Calculations on Hf2LaKO6 (space group No. 121) with r2SCAN+D3(BJ) yield an E_form of -3.57 eV per atom. With revTPSS, we obtain for Ni2PtPdGe2Si2 (space group No. 6) (remark: doubtful: it includes the strain energy of another functional's geometry) an E_form of -0.50 eV per atom. With PBE+D3(BJ), we obtain for a neutral V_Bi center in BiF5 (space group No. 87) (24-atom simulation cell) a mean radial shift ⟨Δr⟩ of the defect's first neighbours (negative if inward) of -0.395 Å and a maximum host-atom displacement Δr_max of 2.225 Å. Calculations on a sheet of Hf3SSe5 (space group R3) (2 layers) with HSE06@PBE yield an ionization potential (IP) of 6.09 eV. In the lab, CoLiPO4 (Pnma) shows an optical gap of 4.6 eV (powder, main absorption edge in diffuse reflectance). With WC, we obtain for CoLiPO4 (space group No. 82) a calculated bandgap energy of 0.79 eV. With PET-OMat-S (machine-learned potential), we obtain for PbTaSeS (space group No. 157) a bulk modulus of 59 GPa. Experiment gives bulk HgS (α (cinnabar, hexagonal), P3121) a band gap of 2.0 eV. Calculations on the (10-10) surface of HgS (space group P63mc) (10.8 Å film) with PBE (remark: doubtful: the gap is so narrow that the bands may be crossed or inverted) yield a calculated min. direct gap of 0.065 eV. Calculations on InCuSe2 (space group No. 160) with r2SCAN yield a density of states within about 0.4 eV of the Fermi energy of 0.113 states/eV per atom. Calculations on a Hf_Ti center in FeB-type TiSi (space group No. 62) (sublattice concentration 1/16) with PBE yield a density of states within about 0.4 eV of the Fermi energy of 0.417 states/eV per atom. With PBE+D3(BJ), we obtain for a neutral O vacancy (next to 2 Cu) in Sn3CuO4 (space group P4mm) (32-atom cell) a maximum host-atom displacement Δr_max of 0.182 Å. With PBEsol, we obtain for W2Mo (space group Fmmm) a mean atomic volume of 15.6 A^3/atom. With RPBE, we obtain for AlMnVC (space group No. 187) (remark: doubtful: it includes the strain energy of another functional's geometry) an E_form of -0.33 eV per atom. With rev-vdW-DF2, we obtain for a sheet of GeIn2Te4 (space group R3m) (2 layers) a calculated bandgap energy of 0.00 eV. With LDA, we obtain for a neutral V_Zn center (site 1 of 2) in 4H-ZnS (32-atom simulation cell) (remark: doubtful: the moment doesn't fit the electron count, so bands are partly filled on this k-mesh) a net spin magnetisation per cell of 0.678 μB and a maximum atom-resolved spin moment of 0.136 μB. Calculations on a freestanding sheet of PdSeO3 (space group No. 11) (1L nanosheet) with LDA yield an E_vac − E_CBM of 4.44 eV. Calculations on AlY3Sc2N6 (space group No. 10) with LDA yield a calculated E_gap (HOMO-LUMO) of 0.148 eV. Calculations on the (111) surface of antifluorite Mg2Sn (space group Fm-3m) (7.9 Å film) with PET-OMat-S (machine-learned potential) yield a surface energy per unit area of 0.43 J m-2. With PBE, we obtain for Ba3In2O6 (space group I4/mmm) (remark: doubtful: it includes the strain energy of another functional's geometry) an E_form of -2.23 eV per atom. With PBEsol, we obtain for AlGaS3 (space group No. 12) an elastic-constant Debye temperature TD of 394.4 K. Calculations on the ordered Mg0.5Zn0.5F2 (100) surface (space group No. 65) (13.4 Å thin film) with PBEsol yield an E_vac − E_CBM of 4.77 eV. With PBEsol, we obtain for the VLaN2F2 (110) surface (space group No. 74) (10.7 Å thin film) an E_vac − E_CBM of 4.01 eV. Calculations on an As_S center in Cd3S2Se (space group No. 139) (doped with 10% arsenic) with r2SCAN yield a cell parameter a of 3.933 Å, a length of lattice vector c of 16.63 Å, a mean dopant–neighbour distance over the 6 closest atoms of 2.784 Å and a per-atom volume change ΔV/V0 of 0.789 %. Calculations on Ge4CSi3 (space group No. 156) with PBE yield a density of states within about 0.4 eV of the Fermi energy of 0.111 states/eV per atom and a ΔE_mix vs. P3m1 Ge5Si3 and P3m1 C5Si3 of 271.4 meV atom⁻¹. Calculations on Cr2Ti3N5 (space group No. 12) with r2SCAN yield a net magnetization of 0.38 μB/atom.